First-principles data

| crystal | space group | system | method | remark | result | measured |
|---|---|---|---|---|---|---|
| Sc4Sb3S | Cmmm | - | r²SCAN | - | net moment 0.00 μB/atom | - |
| Ga2SiTe | No. 122 | - | strained cells' levels (r²SCAN, without spin-orbit coupling) | - | holes' deformation potential 1.8 eV | - |
| Ba3Ge2P4 | P21/c | - | r²SCAN+rVV10 | - | lowest optical vibration at Γ 37 cm⁻¹; highest vibration at Γ, with the longitudinal shift 353 cm⁻¹; largest principal static permittivity 20.5 | - |
| CaGa4O7 | C2/c | - | AMSET without the carriers' screening of phonons (r²SCAN's bands fitted to HSE06's, with spin-orbit coupling) | - | mobility of electrons at 900 K by AMSET 7 cm²/(V s); peak power factor with electrons at 900 K by AMSET 2.0 μW/(cm K²); Seebeck coefficient with 10¹⁹ electrons per cm³ at 900 K by AMSET -305 μV/K; peak figure of merit with electrons at 900 K for an assumed lattice 0.15; mobility of electrons at 900 K by AMSET along the second-best axis 7 cm²/(V s); rate at which polar phonons scatter electrons in the pure crystal at 900 K 588.7 per ps | - |
| FeSi-type RuGe | - | - | r²SCAN+rVV10 | - | lattice thermal conductivity along a at 300 K by the Boltzmann equation in r2SCAN 9.19 W/(m K); lattice thermal conductivity along b at 300 K by the Boltzmann equation in r2SCAN 9.19 W/(m K); lattice thermal conductivity along c at 300 K by the Boltzmann equation in r2SCAN 9.19 W/(m K); free path beyond which half of the heat is carried at 300 K by the Boltzmann equation in r2SCAN 33.2 nm; mean lattice thermal conductivity with one isotope of each element at 300 K by the Boltzmann equation in r2SCAN 9.60 W/(m K); share of the heat-carrying phonons' scattering that is by four-phonon collisions in r2SCAN with dispersion forces at 300 K 4.43 % | - |
| LaFe2Al10 | Cmcm | - | r²SCAN | - | largest atomic moment 1.30 μB; magnetisation 0.00 T; size of the spin polarisation at Fermi level 0.00 %; lead of parallel spins over the best other order -15 meV per magnetic atom | - |
| HoTiGe | P4/nmm | - | r²SCAN | 4f moments left out | largest atomic moment 0.73 μB; magnetisation 0.09 T; size of the spin polarisation at Fermi level 31 % | ordered moment = 10 μB (for Ho, at 2 K, by neutron diffraction, on a powder) |
| La2Y3Ge4 | No. 14 | - | r²SCAN+rVV10 | - | energy of formation -1.03 eV/atom | - |
| Tl2GeS3 | No. 2 | (101)-oriented surface | r²SCAN | - | surface energy 0.11 J/m2 | - |
| CuGeO3 | No. 148 | - | r²SCAN+U | - | calculated band gap 2.63 eV | band gap = 3.47 eV (dehydrated dioptase type, powder, 300 K, UV-VIS reflectance) |
| Zr3ZnN | No. 63 | - | phonons alone in r²SCAN, at 300 K | - | mean free path of electrons at 300 K in r2SCAN 3.4 nm | - |
| LiEuSn | No. 187 | - | r²SCAN, at 300 K with vibrations | - | volume at 300 K with vibrations by r2SCAN 26.97 Å³ per atom | - |
| KCd4As3 | R-3m | - | r²SCAN+rVV10 | - | net moment 0.00 μB/atom | - |
| AgS2 | No. 205 | - | r²SCAN | - | energy of formation -0.08 eV/atom | - |
| Mg2ZnS3 | Cc | temperature: 300, mass of: Zn, mass: 24.3 | Boltzmann equation in r²SCAN+rVV10, with Zn's mass set to 24.3 | - | share of the heat-carrying phonons' scattering that is by four-phonon collisions at 300 K by the Boltzmann equation in r2SCAN, with one element's mass changed 12.4 %; free path beyond which half of the heat is carried at 300 K by the Boltzmann equation in r2SCAN, with one element's mass changed 80.0 nm; lattice thermal conductivity along a at 300 K by the Boltzmann equation in r2SCAN, with one element's mass changed 28.95 W/(m K); lattice thermal conductivity along b at 300 K by the Boltzmann equation in r2SCAN, with one element's mass changed 26.20 W/(m K); lattice thermal conductivity along c at 300 K by the Boltzmann equation in r2SCAN, with one element's mass changed 28.36 W/(m K) | - |
| shandite-type Pd3Tl2S2 | - | - | r²SCAN | - | density 9.23 g/cm³; energy above competing phases -20 meV/atom; states at Fermi level 0.51 per eV per atom | - |
| MoN | No. 194 | - | r²SCAN | - | root-mean-square Fermi velocity 7.29 10⁵ m/s; plasma frequency along a 8.06 eV; plasma frequency along b 8.06 eV; plasma frequency along c 3.40 eV | - |
| Sr5Bi2O2 | No. 123 | - | strained cells' stresses (r²SCAN) | - | longitudinal modulus, as AMSET was given it 81 GPa | - |
| m-GaTe | - | - | r²SCAN+rVV10 | - | density 5.38 g/cm³; energy above competing phases -87 meV/atom; cohesive energy 3.18 eV/atom | density = 5.44 g/cm³ (monoclinic) |
| Pt8Zn | I4/mmm | - | the bands' velocities (r²SCAN, with PBEsol's spin-orbit correction) | - | plasma energy in r2SCAN, with any correction for spin-orbit coupling 5.03 eV | - |
| CuGaCl4 | No. 112 | - | r²SCAN | - | net moment 0.00 μB/atom | - |
| beta-Gd2B4O9 | - | - | r²SCAN | - | calculated band gap 4.62 eV | - |
| NaLaTiO4 | No. 129 | - | DD-RSH-CAM with spin-orbit coupling | - | calculated band gap 5.91 eV | - |
| Ba6Bi3O | No. 36 | - | GGA-PBEsol | - | bulk modulus 22 GPa | - |
| RbLiZnO2 | No. 119 | (001)-oriented surface | r²SCAN+rVV10 | - | surface energy 0.60 J/m2 | - |
| VP2O6 | No. 15 | - | r²SCAN+U | - | density 3.30 g/cm³ | - |
| BiInTe | No. 62 | - | r²SCAN | - | density 6.90 g/cm³; energy above competing phases -7 meV/atom; cohesive energy 2.64 eV/atom | - |
| Mg3In2Se6 | R3 | (11-20) surface | r²SCAN | - | surface energy 0.44 J/m2 | - |
| CdBe2Se3 | No. 43 | - | r²SCAN+rVV10 | - | energy of formation -0.82 eV/atom | - |
| In4Te3 | No. 58 | - | GGA-PBEsol | without spin-orbit coupling | calculated band gap 0.07 eV | band gap = 0.48 eV |
| Cu2MgGeSe4 | I-4 | - | r²SCAN | - | shear modulus 25 GPa; Young's modulus 67 GPa | - |
| Ca2In2S5 | P-3m1 | - | r²SCAN | - | calculated least direct gap 1.11 eV | - |